{"formula": "Sr₂Ca", "sg": "I4/mmm, #139", "xc": "PBEsol", "resistivity at 300 K [μΩ cm]": 29.0}
{"formula": "ScInAl₂N₄", "sg": "P2/m, #10", "case": "at 4 GPa", "xc": "PBEsol", "lowest optical phonon at the zone centre (negative if imaginary) [cm⁻¹]": 159.0, "mean lattice thermal conductivity at 300 K [W/(m K)]": 16.77, "mean lattice thermal conductivity at 300 K with a single isotope of each element [W/(m K)]": 16.78}
{"formula": "FeCr₂S₄", "sg": "C2/m, #12", "xc": "HSE03", "volume [Å³ per atom]": 13.4, "experiment": "FeCr2S4 (Fd-3m): volume 17.85 Å³/atom (diffraction)"}
{"formula": "antifluorite Mg₂Ge", "xc": "PBEsol", "remark": "doubtful: the gap is so narrow that the bands may be crossed or inverted", "theoretical smallest direct gap [eV]": 1.033, "experiment": "smallest direct gap 1.64 eV (antifluorite, E0 transition at k = 0, tentative assignment, electroreflectance)"}
{"formula": "La₂S₂HF", "sg": "P6̄m2, #187", "xc": "SevenNet-l3i5 (machine-learned potential)", "shear modulus (Hill average) [GPa]": 36.45, "Young's modulus (Hill average) [GPa]": 94.70, "elastic constant C11 [GPa]": 158.1, "elastic constant C12 [GPa]": 86.80, "elastic constant C13 [GPa]": 39.42, "elastic constant C33 [GPa]": 98.77}
{"formula": "BaPt2Cu2", "sg": "I4/mmm", "xc": "SevenNet-0 (machine-learned potential)", "elastic constant C11 [GPa]": 133.0, "elastic constant C12 [GPa]": 52.49, "elastic constant C13 [GPa]": 86.29, "elastic constant C33 [GPa]": 112.4, "elastic constant C44 [GPa]": -33.79}
{"formula": "MoWSi4", "sg": "Cmmm", "xc": "PBEsol", "lowest optical phonon at the zone centre (negative if imaginary) [cm⁻¹]": 176.2}
{"formula": "Pt₂Au", "sg": "I4/mmm, #139", "xc": "EAM (force field)", "lowest optical phonon at the zone centre (negative if imaginary) [cm⁻¹]": 68.92}
{"formula": "Ca₂HgZnS₄", "sg": "R3m, #160", "xc": "PBEsol", "remark": "without LO-TO splitting", "highest zone-center phonon frequency [cm⁻¹]": 343}
{"formula": "InGaAlN₃", "sg": "P6₃mc, #186", "xc": "PBEsol", "remark": "doubtful", "mean electronic relative permittivity": 6.351, "mean lattice thermal conductivity at 300 K [W/(m K)]": 69.06, "lattice thermal conductivity across the c axis at 300 K [W/(m K)]": 82.68, "mean lattice thermal conductivity at 300 K with a single isotope of each element [W/(m K)]": 70.92, "long-wavelength refractive index (mean over directions)": 2.520}
{"formula": "Cs₂Au₂Zn₂TeSe₃", "sg": "Cm, #8", "xc": "BEEF-vdW", "mean electron effective mass [electron masses]": 0.29}
{"formula": "BaSr₃Pd", "sg": "I4mm, #107", "xc": "PBEsol", "elastic constant C33 [GPa]": 21.72, "elastic constant C44 [GPa]": 9.53, "Drude plasma energy (mean over directions) [eV]": 1.834, "Drude plasma energy (in the basal plane) [eV]": 1.662, "Drude plasma energy (along c) [eV]": 2.138, "resistivity times mean free path, ρλ (mean over directions) [10⁻¹⁶ Ω m²]": 47.99}